Computed values

According to r2SCAN meta-GGA, Sn2Ge3 (space group R3m) has a lattice constant a of 4.274 Å, a lattice constant c of 52.35 Å, a density of 5.479 g/cm³ and a mean distance to the nearest neighbour of 2.564 Å.
According to HSE06 hybrid DFT, CaSnN2 (space group Pmmn) has a calculated smallest direct gap of 2.013 eV. Experimentally, CaSnN2 (R-3m) has a band gap of 2.3 eV (UV-vis diffuse reflectance).
According to PET-OMat-S (machine-learned potential), orthorhombic WNb$_{11}$ (space group Cmmm, no. 65) has a volume of 18.1 Å³/atom.
According to DFT (PBEsol), tetragonal MnLa$_{2}$BaS$_{5}$ (space group I4/mcm, no. 140) (spins alternating (101) planes) has a net magnetic moment of 0.00 μB/atom.
According to G0W0+BSE, trigonal Bi$_{2}$CN$_{2}$O$_{2}$ (space group P$\bar{3}$m1, no. 164) has a median energy of the optical transitions of 5.159 eV.
At the OFR2 level, RuCu3Al5 (space group I-4m2) (-2.4% uniaxial strain along [100]) shows a calculated band gap of 0.00 eV.
According to DFT (PBEsol), rhombohedral AgAlF$_{6}$ (space group R$\bar{3}$, no. 148) (remark: doubtful: a missing or small moment may come from starting with too little spin, or none) has a formation energy of -2.15 eV/atom.
According to DFT (PBEsol), Ir4NiCu5 (space group P3m1) has a formation energy of 0.11 eV/atom.
According to DFT (PBEsol), orthorhombic Ag$_{5}$Co$_{6}$Nb (space group Cmmm, no. 65) has a volume of 13.5 Å³/atom.
At the MACE-MPA-0 (machine-learned potential) level, monoclinic SrBaAs$_{2}$O$_{6}$ (space group Cm, no. 8) shows a lowest optical phonon at the zone centre (negative if imaginary) of -113.0 cm⁻¹.
At the r2SCAN meta-GGA level, MgVF6 (space group I4/mmm) shows a volume of 13.8 Å³/atom.
According to DFT (PBEsol), trigonal Al$_{2}$InScN$_{4}$ (space group P3m1, no. 156) (-3% uniaxial strain along [0001], other dimensions held) has an energy relative to the unstrained cell of 9.835 meV/atom and a uniaxial stress, positive in tension of -8.078 GPa.
At the SCAN level, trigonal Pt$_{3}$Hf$_{2}$Si$_{4}$ (space group P$\bar{3}$m1, no. 164) shows a reflectance at 589 nm of 42.84 %, a refractive index at 589 nm of 3.532, an extinction coefficient at 589 nm of 2.044, a refractive index at 193 nm of 2.145 and an extinction coefficient at 193 nm of 1.940.
At the HSE06 hybrid DFT level, tetragonal Ta$_{2}$NiO$_{6}$ (space group P$\bar{4}$2$_{1}$m, no. 113) shows a calculated band gap of 4.32 eV.
According to r2SCAN meta-GGA, Cr3Si-type PtNb$_{3}$ has a volume of 17.3 Å³/atom. In the lab, it shows a volume of 16.96 Å³/atom (diffraction).
According to PET-OMAD-S (machine-learned potential), Ti (space group R-3m) (+1.6% uniaxial strain along [1-100], other dimensions held) has an energy relative to the unstrained cell of 2.010 meV/atom and a uniaxial stress, positive in tension of 2.362 GPa.
At the DFT (PBEsol) level, monoclinic AuCsTeSe$_{2}$ (space group C2/c, no. 15) shows a calculated smallest direct gap of 0.873 eV.
According to DFT (PBEsol), tetragonal Pd$_{12}$MnHf$_{3}$ (space group P4/mmm, no. 123) (+1.5% shear strain between [001] and [110]) has a net magnetic moment of 0.27 μB/atom.
According to MS2, orthorhombic TiZr$_{2}$HfO$_{8}$ (space group C222, no. 21) has a calculated smallest direct gap of 3.386 eV.
According to mBEEF, orthorhombic LaTeO (space group Cmce, no. 64) (+0.5% biaxial strain in the (001) plane) has a density of states within about 0.4 eV of the Fermi level of 0.180 states/eV per atom.
At the DFT (PBEsol) level, rhombohedral VMn$_{3}$Ag$_{3}$S$_{8}$ (space group R$\bar{3}$m, no. 166) (+0.75% biaxial strain in the (0001) plane) shows a volume of 17.0 Å³/atom.
At the SevenNet-l3i5 (machine-learned potential) level, trigonal SnIrBaO$_{6}$ (space group P312, no. 149) shows a formation energy of -1.52 eV/atom.
At the r2SCAN meta-GGA level, cubic RuCs$_{2}$I$_{6}$ (space group Fm$\bar{3}$m, no. 225) shows a volume of 42.3 Å³/atom.
According to evGW0@PBEsol, triclinic C$_{20}$H$_{17}$ClN$_{2}$O$_{4}$ (space group P1, no. 1) has a calculated smallest direct gap of 5.787 eV.